{"compound": "LaCuTi₂O₆", "space_group": "P4/mmm", "method": "r2SCAN+D3(BJ)", "remark": "doubtful", "effective mass of electrons [m0]": 0.66}
{"compound": "Na₅PF₂", "space_group": "P4/mmm", "system": "12 GPa", "method": "r2SCAN+D3(BJ)", "cell volume per atom [A^3/atom]": 15}
{"compound": "M-YTaO4", "space_group": "C2/c", "method": "GGA-PBE", "ΔHf [eV/atom]": -3.2, "lab value": "formation enthalpy = -2067 kJ/mol (powder, 298 K, oxide melt solution calorimetry)"}
{"compound": "AlInO₃", "space_group": "R3c", "method": "SevenNet-l3i5 (machine-learned potential)", "Hill shear modulus [GPa]": 91.92, "modulus of elasticity (Hill average) [GPa]": 233.1, "c11 [GPa]": 346.6, "c12 [GPa]": 144.8, "c13 [GPa]": 82.44, "c33 [GPa]": 238.7}